Calculated properties

With WC, we obtain for Sc5Co4Pb (P4/mmm) a density of states within about 0.2 eV of the Fermi level of 0.504 states/eV per atom, a spin polarisation near the Fermi level of 8.20 % and a largest spin moment on one atom of 0.394 μB.

With SevenNet-l3i5 (machine-learned potential), we obtain for CsTlSnF6 (P312) a shear modulus (Hill average) of 4.92 GPa, a Young's modulus (Hill average) of 13.36 GPa, an elastic constant C11 of 31.47 GPa, an elastic constant C12 of 24.54 GPa, an elastic constant C13 of 9.78 GPa and an elastic constant C33 of 13.29 GPa.

With rVV10, we obtain for WMo2Te6 (C2/m) (+2.4% biaxial strain in the (001) plane, other dimensions held) an energy relative to the unstrained cell of 7.786 meV/atom and a mean in-plane stress, positive in tension of 1.810 GPa.

With r2SCAN+SOC, we obtain for In4BiTe3 (I4/mmm) a density of states within about 0.2 eV of the Fermi level of 0.371 states/eV per atom.

With HSE06+D3, we obtain for InGaTeS (R3m) (Cm order with 100% unlike pairs) a volume of 29 Å³ per atom.

With LDA, we obtain for Ca2NCl (R-3m) (+1.5% shear strain between [1-100] and [11-20]) (remark: doubtful) an electron effective mass of 0.55 electron masses.

With mBJ, we obtain for ordered Sn0.2Ge0.8Te (Cm) (uniaxially strained by -1% along [100]) a calculated smallest direct gap of 0.266 eV.

Calculations on K2CeF6 (P-62m) with HSE06+BSE (remark: doubtful) yield a binding energy of the lowest direct exciton of 2.632 eV and an energy of the lowest bright exciton of 2.000 eV.

Calculations on ZrTeHI (R3m) with r2SCAN+D3(BJ) yield a formation energy of -1.1 eV per atom.

With HISS, we obtain for LaSc2ZnN (P4/mmm) a lowest optical phonon at the zone centre (negative if imaginary) of 19.96 cm⁻¹.

Calculations on CsMnI3 (Pm-3m) with GGA-PBEsol yield a volume of 37 Å³ per atom. In experiments on CsMnI3 (P63/mmc), the volume is 40.42 Å³/atom (diffraction).

Calculations on Li2MgCl2Br2 (Cmmm) with GGA-PBEsol yield a lattice constant a of 7.324 Å, a lattice constant b of 10.77 Å, a lattice constant c of 3.703 Å, a density of 3.057 g/cm³ and a mean distance to the nearest neighbour of 2.570 Å.

Calculations on FePd3Ni2 (Cmmm) with GGA-PBEsol yield a density of states within about 0.2 eV of the Fermi level of 0.935 states/eV per atom, a spin polarisation near the Fermi level of -64.69 %, a shear modulus (Hill average) of 88.16 GPa, a Young's modulus (Hill average) of 231.5 GPa, a largest spin moment on one atom of 3.166 μB and a Poisson's ratio (Hill average) of 0.313.

Calculations on ScAuP2Se6 (P-31c) with MACE-MPA-0+D3(BJ) (machine-learned potential) yield a volume of 23 Å³ per atom.

With HSE06+D3, we obtain for PbF4 (I-43m) (remark: doubtful: two programs disagree under rev-vdW-DF2) a mean distance to the nearest neighbour of 2.007 Å, a lattice constant a of 5.251 Å and a mean distance from the Pb site to its 4 nearest neighbours of 2.007 Å.

Calculations on Bi3Se3O2 (I4/mmm) (at 6 GPa) with HSE06+D3(BJ) yield a calculated band gap of 0.7 eV.

Calculations on C8H6BrN3O2 (P-1) (-2.4% biaxial strain parallel to (001)) with rVV10 yield an energy relative to the unstrained cell of 1.745 meV/atom and a mean in-plane stress, positive in tension of -1.242 GPa.

Calculations on Sr3Ca3HfO8 (C2/m) (-2% uniaxial strain along [001]) with GGA-PBEsol yield an electron effective mass of 0.65 electron masses.

With HSE, we obtain for TiV2Ga3 (Cmmm) (remark: without LO-TO splitting) a highest zone-center phonon of 323 cm⁻¹.

Calculations on W3Nb (Cmcm) with PET-OMat-S (machine-learned potential) yield a shear modulus (Hill average) of 104.1 GPa, a Young's modulus (Hill average) of 275.9 GPa, a Poisson's ratio (Hill average) of 0.325, a longitudinal speed of sound in a polycrystal of 4.994 km/s, a transverse speed of sound in a polycrystal of 2.543 km/s and an elastic Debye temperature of 332.5 K.

With HSEsol, we obtain for La2AsN (P4/mmm) (uniaxially strained by +2.4% along [110]) (remark: doubtful: the gap is so narrow that the bands may be crossed or inverted) a calculated band gap of 0.1 eV.

With HSE, we obtain for Sr2Ag2CoO2Se2 (I4/mmm) a magnetic moment of 0.3 μB per atom.

Calculations on Ta4MoSSe9 (R3m) (+1.2% biaxial strain parallel to (0001)) with r2SCAN+rVV10 yield a density of states within about 0.4 eV of the Fermi level of 0.521 states/eV per atom, an energy relative to the unstrained cell of 4.320 meV/atom and a mean in-plane stress, positive in tension of 2.638 GPa.

Calculations on CaScTl6 (P4/mmm) with GGA-PBEsol yield a density of states within about 0.2 eV of the Fermi level of 0.647 states/eV per atom.